Simulation summary

- ScAuGe in F-43m: PET-OMat-S (machine-learned potential) formation energy per atom -0.7 eV per atom
- Ag6 K3 Nb2 P1 S12 in I222: MACE-MPA-0 (machine-learned potential) formation energy per atom -0.6 eV per atom
- WMo2 in Fmmm: DFT-PBE (remark: doubtful: it includes the strain energy of another functional's geometry) formation energy per atom 0.0 eV per atom
- Cr2 Ge6 Mo1 in C222: DFT-PBEsol (remark: doubtful: it includes the strain energy of another functional's geometry) formation energy per atom 0.0 eV per atom
- Co1 Si1 V1 in Pnma: DFT-r2SCAN (remark: doubtful: it includes the strain energy of another functional's geometry) formation energy per atom -0.6 eV per atom
- Bi3 S4 Sb3 Se5, two-dimensional structure: LAK (remark: doubtful: it includes the strain energy of another functional's geometry) formation energy per atom -0.3 eV per atom
- C1 Ge2 Si3 in Imm2: DFT-PBE (remark: doubtful: it includes the strain energy of another functional's geometry) formation energy per atom 0.2 eV per atom
- rock-salt rubidium fluoride in Fm-3m: DFT-PBEsol formation energy per atom -2.7 eV per atom; vs measured: formation enthalpy = -549 kJ/mol (298 K)
- Hf2 N3 Nb1 in Immm: SevenNet-0 (machine-learned potential) formation energy per atom -1.5 eV per atom
- tantalum hemicarbide in Fd-3m: DFT-PBE formation energy per atom -0.5 eV per atom; vs measured: Ta2C (P-3m1): formation enthalpy = -200 kJ/mol, or -0.692 eV per atom (give or take 0.033, derived from data at 1,740 to 1,900 K, at 298 K, from equilibrium pressures of CO)
- ordered Sn0.5Ge0.5Te0.25Se0.75 in Cm: DFT-PBE formation energy per atom -0.3 eV per atom
- Al2 Nb1 Ru4 Ti1 in R-3m: DFT-PBEsol (remark: doubtful: it includes the strain energy of another functional's geometry) formation energy per atom -0.7 eV per atom